Simulation summary

We ran SevenNet-0+D3(BJ) (machine-learned potential) on LiAgAu2I8 (No. 2) and found that its shear modulus (Hill average) is 4.75 GPa and its Young's modulus (Hill average) is 13.22 GPa.
We ran SevenNet-0 (machine-learned potential) on Y3Sc2GaN6 (No. 8) and found that its shear modulus (Hill average) is 80.74 GPa, its Young's modulus (Hill average) is 208.1 GPa, its Poisson's ratio (Hill average) is 0.289, its longitudinal speed of sound in a polycrystal is 7.088 km/s, its transverse speed of sound in a polycrystal is 3.862 km/s and its elastic Debye temperature is 544.8 K.
When Ca4P2O (No. 139) is calculated with PET-OMat-S (machine-learned potential), the shear modulus (Hill average) is 44.30 GPa, the Young's modulus (Hill average) is 107.5 GPa, the elastic constant C11 is 134.4 GPa, the elastic constant C12 is 24.90 GPa, the elastic constant C13 is 30.68 GPa and the elastic constant C33 is 120.2 GPa.
We ran DFT-r2SCAN on rutile hafnia (No. 136) and found that its shear modulus (Hill average) is 112.0 GPa, its Young's modulus (Hill average) is 290.0 GPa, its elastic constant C11 is 294.6 GPa, its elastic constant C12 is 208.1 GPa and its elastic constant C13 is 160.6 GPa. In experiments on HfO2 (P21/c), the shear modulus is 109.2 GPa (powder, sonic resonance at room temperature). In experiments on HfO2 (monoclinic, P21/c), the Young's modulus is 240 GPa (298 K).
When Pt6GeSi2 (No. 174) is calculated with PET-OMat-S (machine-learned potential), the shear modulus (Hill average) is 39.14 GPa, the Young's modulus (Hill average) is 110.0 GPa, the elastic constant C11 is 252.0 GPa, the elastic constant C12 is 206.7 GPa, the elastic constant C13 is 156.4 GPa and the elastic constant C33 is 217.0 GPa.
We ran rigid-ion Morse (force field) on cubic BTO (No. 221) (starting from the Pm-3m structure) and found that its shear modulus (Hill average) is 87.76 GPa, its Young's modulus (Hill average) is 223.2 GPa, its elastic constant C11 is 227.5 GPa, its elastic constant C12 is 130.5 GPa, its elastic constant C44 is 130.5 GPa and its Poisson's ratio (Hill average) is 0.272. Experimentally, it has a Young's modulus of 120 GPa (cubic, ceramic, above Tc), a C11 of 214 GPa (cubic), a C12 of 140 GPa (cubic) and a C44 of 119 GPa (cubic). Experimentally, BaTiO3 (P4mm) has a shear modulus of 37 GPa (298 K) and a Poisson's ratio of 0.3 (ceramic, poled, 5.55 g/cm3).
When W4Ag (No. 139) is calculated with PET-OMat-S (machine-learned potential), the shear modulus (Hill average) is 74.93 GPa, the Young's modulus (Hill average) is 201.3 GPa, the elastic constant C11 is 319.7 GPa, the elastic constant C12 is 177.8 GPa, the elastic constant C13 is 189.1 GPa and the elastic constant C33 is 220.8 GPa.
We ran MACE-MPA-0 (machine-learned potential) on ZrHf5C6 (No. 12) and found that its shear modulus (Hill average) is 200.6 GPa, its Young's modulus (Hill average) is 487.1 GPa, its Poisson's ratio (Hill average) is 0.214, its longitudinal speed of sound in a polycrystal is 6.917 km/s, its transverse speed of sound in a polycrystal is 4.173 km/s and its elastic Debye temperature is 589.0 K.
We ran MACE-MPA-0 (machine-learned potential) on Sc2GeHfO7 (No. 8) and found that its shear modulus (Hill average) is 42.66 GPa, its Young's modulus (Hill average) is 115.0 GPa, its Poisson's ratio (Hill average) is 0.348, its longitudinal speed of sound in a polycrystal is 6.103 km/s, its transverse speed of sound in a polycrystal is 2.944 km/s and its elastic Debye temperature is 409.8 K.
We ran PET-MAD-S 1.6 (machine-learned potential) on NbPb2 (No. 180) and found that its shear modulus (Hill average) is 47.78 GPa, its Young's modulus (Hill average) is 122.2 GPa, its elastic constant C11 is 149.4 GPa, its elastic constant C12 is 44.82 GPa, its elastic constant C13 is 66.12 GPa and its elastic constant C33 is 183.9 GPa.
When wurtzite aluminum antimonide (No. 186) is calculated with PET-OMat-S (machine-learned potential), the shear modulus (Hill average) is 27.84 GPa, the Young's modulus (Hill average) is 69.77 GPa, the elastic constant C11 is 87.40 GPa, the elastic constant C12 is 31.85 GPa, the elastic constant C13 is 22.03 GPa and the elastic constant C33 is 97.18 GPa. Experimentally, AlSb (F-43m) has a shear modulus of 33 GPa (polycrystal, 298 K) and a Young's modulus of 83 GPa (polycrystal, 298 K).
When actinium nitride (No. 186) is calculated with DFT-r2SCAN, the shear modulus (Hill average) is 17.95 GPa, the Young's modulus (Hill average) is 50.11 GPa, the elastic constant C11 is 110.1 GPa, the elastic constant C12 is 84.34 GPa and the elastic constant C13 is 69.85 GPa.
We ran MACE-MPA-0 (machine-learned potential) on Ni4As3Bi (No. 25) and found that its shear modulus (Hill average) is 39.07 GPa, its Young's modulus (Hill average) is 105.5 GPa, its Poisson's ratio (Hill average) is 0.351, its longitudinal speed of sound in a polycrystal is 4.398 km/s, its transverse speed of sound in a polycrystal is 2.109 km/s and its elastic Debye temperature is 281.4 K.
When Pb2GeSiO8 (No. 35) is calculated with MACE-MPA-0 (machine-learned potential), the shear modulus (Hill average) is 78.92 GPa, the Young's modulus (Hill average) is 202.6 GPa, the Poisson's ratio (Hill average) is 0.283, the longitudinal speed of sound in a polycrystal is 5.828 km/s, the transverse speed of sound in a polycrystal is 3.204 km/s and the elastic Debye temperature is 470.1 K.
We ran vdW-DF-cx on cubic cesium tin trichloride and found that its shear modulus (Hill average) is 11.42 GPa, its Young's modulus (Hill average) is 29.83 GPa, its elastic constant C11 is 60.47 GPa, its elastic constant C12 is 8.23 GPa and its elastic constant C44 is 6.06 GPa.
When Ga3AlP3Sb (Amm2) is calculated with PET-MAD-S 1.6 (machine-learned potential), the shear modulus (Hill average) is 40.33 GPa, the Young's modulus (Hill average) is 101.2 GPa, the Poisson's ratio (Hill average) is 0.254, the Vickers hardness (empirical estimate) is 6.089 GPa, the longitudinal speed of sound in a polycrystal is 5.412 km/s and the transverse speed of sound in a polycrystal is 3.107 km/s.
When InGaSb2 (P3m1) is calculated with DFT (LDA) (remark: doubtful), the shear modulus (Hill average) is 25.56 GPa, the Young's modulus (Hill average) is 65.44 GPa, the elastic constant C11 is 84.27 GPa, the elastic constant C12 is 34.25 GPa, the elastic constant C13 is 26.31 GPa and the elastic constant C33 is 105.0 GPa.
When Heusler TiCo2Sn (No. 225) is calculated with MACE-MPA-0 (machine-learned potential), the shear modulus (Hill average) is 51.07 GPa, the Young's modulus (Hill average) is 138.9 GPa, the elastic constant C11 is 192.7 GPa, the elastic constant C12 is 151.9 GPa, the elastic constant C44 is 92.78 GPa and the Poisson's ratio (Hill average) is 0.360.
When wurtzite mercuric telluride (No. 186) is calculated with SevenNet-l3i5 (machine-learned potential), the shear modulus (Hill average) is 11.42 GPa, the Young's modulus (Hill average) is 30.74 GPa, the elastic constant C11 is 48.13 GPa, the elastic constant C12 is 28.55 GPa, the elastic constant C13 is 21.47 GPa and the elastic constant C33 is 61.40 GPa. In experiments on HgTe (F-43m), the shear modulus is 14.7 GPa and the Young's modulus is 39.4 GPa (290 K, Hill average from single-crystal stiffnesses).
When RuV3O8 (No. 47) is calculated with PET-OMat-S (machine-learned potential) (remark: doubtful: it relaxed to a cell whose proportions differ from the given one's by over 8%), the shear modulus (Hill average) is 103.2 GPa, the Young's modulus (Hill average) is 268.8 GPa, the Poisson's ratio (Hill average) is 0.303, the longitudinal speed of sound in a polycrystal is 8.491 km/s, the transverse speed of sound in a polycrystal is 4.516 km/s and the elastic Debye temperature is 687.2 K.
We ran PET-OMat-S (machine-learned potential) on InPtZn (No. 74) and found that its shear modulus (Hill average) is 29.56 GPa and its Young's modulus (Hill average) is 80.93 GPa.
We ran r2SCAN+D4 on zinc-blende AlP (F-43m) and found that its shear modulus (Hill average) is 52.10 GPa, its Young's modulus (Hill average) is 131.7 GPa, its elastic constant C11 is 139.6 GPa, its elastic constant C12 is 69.45 GPa and its elastic constant C44 is 67.92 GPa.
When Ni3Si5Sb (No. 156) is calculated with SevenNet-0 (machine-learned potential), the shear modulus (Hill average) is 21.51 GPa, the Young's modulus (Hill average) is 60.57 GPa, the elastic constant C11 is 139.9 GPa, the elastic constant C12 is 96.40 GPa, the elastic constant C13 is 88.27 GPa and the elastic constant C33 is 164.9 GPa.
When FeCo2Ni (P-6m2) is calculated with EAM (force field), the shear modulus (Hill average) is 56.65 GPa, the Young's modulus (Hill average) is 152.6 GPa, the elastic constant C11 is 247.2 GPa, the elastic constant C12 is 157.6 GPa, the elastic constant C13 is 94.06 GPa and the elastic constant C33 is 306.2 GPa.